With GGA-PBE, we obtain for pyrite-type platinum diantimonide [No. 205] an average volume per atom of 23 Å³ per atom. In experiments on it, the volume is 22.28 Å³/atom (diffraction).

With GGA-PBEsol, we obtain for the point defect Cl_B (next to 4 Hf and 2 Ta) in HfTaB2 [No. 123] (1/16 substitution) (remark: doubtful) a substitutional energy of -1.0 eV.